DFT results

Calculations on trigonal GaInP2 (space group No. 156) with DFT-LDA yield a formation energy of -0.3 eV/atom.
With GGA-PBEsol, we obtain for orthorhombic Ag5HfSn2 (space group No. 25) (-1% isotropic strain within the (100) plane) a mean density of states in a window of roughly ±0.2 eV centred on EF of 0.434 states/eV per atom, a strain energy of 1.870 meV/atom and an average in-plane normal stress (+ tensile, − compressive) of -1.588 GPa.
With r²SCAN, we obtain for orthorhombic HfNbO8Ti2 (space group No. 47) a volume of 11 Å^3/atom.
With GGA-PBE, we obtain for CuPt-ordered AsGa2Sb (uniaxially strained by -1.5% along [0001]) a volume of 27 Å^3/atom.
With r²SCAN, we obtain for tetragonal GaHg4Ni5 (space group No. 83) a mean density of states in a window of roughly ±0.2 eV centred on EF of 0.554 states/eV per atom.
Calculations on monoclinic H4MgO4Zn (space group No. 12) with PBE+D3(BJ) yield a volume of 8 Å^3/atom.
Calculations on trigonal CrN2Nb (space group No. 156) with MACE-MPA-0 (machine-learned potential) yield a softest optical mode frequency at q = 0 (negative if unstable) of 123.7 cm^-1.
Calculations on anatase (O2Ti) (uniaxially strained by -1.2% along [001]) with GFN1-xTB (tight binding) yield a strain energy of 0.322 meV/atom and a stress along the uniaxial loading direction (positive for tension) of -0.806 GPa.
Calculations on tetragonal MgNaP (space group No. 129) with r²SCAN yield a theoretical VBM–CBM gap of 2.3 eV.
Calculations on tetragonal Ba4KOSb3 (space group No. 140) (uniaxially strained by +1% along [001]) with GGA-PBE yield a strain energy of 0.437 meV/atom and a stress along the uniaxial loading direction (positive for tension) of 0.397 GPa.
With GGA-PBEsol, we obtain for tetragonal GeHfO4 (space group No. 113) a theoretical minimum direct band gap of 2.231 eV.
Calculations on hexagonal B2Ta (space group No. 194) with GGA-PBE yield a volume of 10 Å^3/atom. In experiments on B2Ta (P6/mmm), the volume is 8.93 Å³/atom (diffraction).
With GGA-PBEsol, we obtain for cubic Cd3S4Zn (space group No. 215) (+4.5% shear deformation between [001] and [110]) (remark: doubtful) a static relative permittivity of 10.
With GGA-PBE, we obtain for tetragonal GeO4Zr (space group No. 125) (remark: doubtful) an orientationally averaged effective hole mass (harmonic average) of 2.157 m0.
With PW91, we obtain for Heusler TiRu2Al (space group Fm-3m) a mean density of states in a window of roughly ±0.2 eV centred on EF of 0.903 states/eV per atom and an average Fermi velocity of 3.308 10⁵ m/s.
Calculations on vacancy-ordered double perovskite Cl6Cs2Te (at 3 GPa) with GGA-PBEsol yield a softest optical mode frequency at q = 0 (negative if unstable) of 58.57 cm^-1 and a mean high-frequency relative permittivity of 4.032.